Calculated properties

DFT-PBEsol predicts that orthorhombic ordered YSc0.5In0.5N2 in Cmmm has a polycrystalline transverse sound velocity of 4.330 km/s and a θ_D from elastic constants of 604.8 K.
When MoO2 (monoclinic, P21/c) is measured, the highest zone-centre phonon is 740 cm⁻¹ (film, Raman spectroscopy). PET-OMat-S (machine-learned potential) predicts that rutile MoO2 in P42/mnm (remark: without LO-TO splitting) has a highest-frequency Γ mode without LO–TO splitting of 660 cm^-1.
HSE03 predicts that monoclinic C3Ge2Si4Sn3 in Cm has an E_mix (ref. SnGe2C and SnSi2C, both R3m) of 38.11 meV atom⁻¹.
r2SCAN+D3(BJ) gives trigonal ordered Mg0.25Hg0.75S in P3m1 (+4.5% shear deformation between [1-100] and [0001]) a theoretical smallest direct gap of 0.436 eV.
DFT (r2SCAN) predicts that monoclinic Li2S2SiTe2Zn in C2 has a cell volume per atom of 23.4 Å³ per atom.
BEEF-vdW predicts that orthorhombic AgCs2Cu3K2 in Pmm2 has an E_f of 0.16 eV atom⁻¹.
DFT-PBEsol gives rhombohedral ordered Ge0.75Sn0.25 in R-3m (remark: metallic, and in good metals electrons carry most of the heat; the lattice part leaves out scattering by electrons, so may be too high) a lowest q = 0 optical phonon frequency ν_opt (minus sign if imaginary) of 36.63 cm^-1, a directionally averaged lattice thermal conductivity κ_L at 300 K of 18.11 W/(m K), a κ_lat ⊥ c at 300 K of 19.81 W/(m K), a c-axis lattice thermal conductivity at 300 K of 14.72 W/(m K) and an isotopically pure lattice thermal conductivity κ_pure at 300 K, averaged over x, y and z of 19.54 W/(m K).
DFT (r2SCAN) gives orthorhombic Ca6Ni3PdRh2 in Immm a cell volume per atom of 19.9 Å³ per atom.